Computed values

With r2SCAN, we obtain for LiCsF2 in Cmcm a formation energy from the elements of -3.0 eV atom⁻¹.

With r2SCAN+U, we obtain for NiCuF5 in C2/c a mass density of 4.52 g/cm^3 and an energy above the convex hull of competing phases of 62 meV per atom.

Calculations on Pa2KCsSe6 in Fm-3m with r2SCAN+rVV10 yield a mass density of 5.60 g/cm^3 and an atomization energy per atom of 4.75 eV atom⁻¹.

With HSEsol, we obtain for AlBaLi3Te4 in I222 a volume of 28 A^3/atom.

In the lab, K3FeO4 (Pnma) shows a volume of 17.15 Å³/atom (diffraction). With PBE, we obtain for K3FeO4 (potassium ferrate(V)) in I-42m a volume of 21 A^3/atom.

With PBE, we obtain for Sc2TiNi3Si3 in Amm2 a modulus of elasticity in shear of 83 GPa and a Young's modulus of 209 GPa.

With HSEsol, we obtain for CsNbBr6 in R-3m a formation energy from the elements of -1.2 eV atom⁻¹.

With r2SCAN+U, we obtain for Ni3LiNa2O8 in R-3m (remark: the magnetic order is undecided) a maximum local magnetic moment of 0.16 μB, a saturation magnetic polarisation Js of 0.08 T, an absolute value of the spin polarization at EF of 100 % and an energy gain of the FM state over the most stable alternative spin configuration of 0.0 meV per magnetic atom.